Simulation summary

We ran DFT-LDA on a two-dimensional structure of BrPV (+2% biaxial strain in its plane) (remark: doubtful: the smearing may have much effect on the result) and found that its largest spin moment on one atom is 0.000 μB.
We ran DFT (PBE) on a two-dimensional structure of NbSSe (remark: doubtful) and found that its work function is 6.00 eV.
We ran r2SCAN meta-GGA on cadmoselite (CdSe) and found that its lattice constant a is 4.343 Å, its lattice constant c is 7.084 Å, its density is 5.493 g/cm³ and its mean distance to the nearest neighbour is 2.657 Å. Experimentally, CdSe (P63mc) has a = 4.299, c = 7.015 Å (300 K) and a density of 5684 kg/m³ (hexagonal 6mm).
When triclinic As2H4MgO8 (space group No. 2) is calculated with DFT (PBEsol), the mean electron mass is 0.54 m_e.
We ran DFT (PBE) on CrN (space group P-6m2) (remark: without LO-TO splitting) and found that its top optical phonon is 574 cm-1. Experimentally, CrN (Fm-3m) has a highest zone-centre phonon of 403 cm⁻¹ (film, 300 K, far-infrared ellipsometry).
When rhombohedral Ge3Se3Sn2Te2 (space group No. 160) (+2.4% uniaxial strain along [010]) is calculated with DFT (PBE), the energy relative to the unstrained cell is 2.609 meV/atom and the uniaxial stress, positive in tension is 1.290 GPa.
We ran DFT-LDA on SnGe2Si3N8 (space group Pm) and found that its theoretical band gap is 2.50 eV.
When monoclinic CeHf3Si4 (space group No. 6) (+1% uniaxial strain along [100], other dimensions held) is calculated with r2SCAN meta-GGA, the mean distance to the nearest neighbour is 2.620 Å, the shortest distance from Ce to its first shell of neighbours is 2.849 Å and the longest distance from Ce to its first shell of neighbours is 3.075 Å.
When a two-dimensional structure of ordered InSe0.5S0.5 is calculated with DFT-LDA, the hole mass (harmonic mean over directions) is 3.212 m_e.
We ran SevenNet-0 (machine-learned potential) on a sheet of NbReS4 (+1.2% biaxial strain in its plane) and found that its lowest optical phonon at the zone centre (negative if imaginary) is 72.60 cm⁻¹.
We ran DFT (PBE) on a two-dimensional structure of MoReSe4 (+1.5% uniaxial strain along a shortest lattice vector) and found that its transverse strain in the plane is -0.288 %.
When RuSe2 (space group Pnnm) (-2.4% uniaxial strain along [010], other dimensions held) is calculated with PBE0, the theoretical smallest direct gap is 2.650 eV.
When TaCrAlC (space group P-3m1) is calculated with r2SCAN meta-GGA, the lattice constant a is 2.979 Å, the lattice constant c is 13.20 Å, the density is 8.903 g/cm³, the mean distance to the nearest neighbour is 2.217 Å, the shortest distance from Ta to its first shell of neighbours is 2.156 Å and the longest distance from Ta to its first shell of neighbours is 2.156 Å.
We ran BLYP on monoclinic CuMnOS (space group No. 6) (remark: doubtful: it includes the strain energy of another functional's geometry) and found that its energy of formation is -0.78 eV/atom.
When tetragonal CoFe2MnNi8 (space group No. 99) is calculated with DFT (PBE), the net moment is 1.27 μB/atom.
We ran DFT (PBEsol) on tetragonal ordered Hf0.25Ti0.75O2 (space group No. 115) and found that its volume is 12.0 Å³/atom.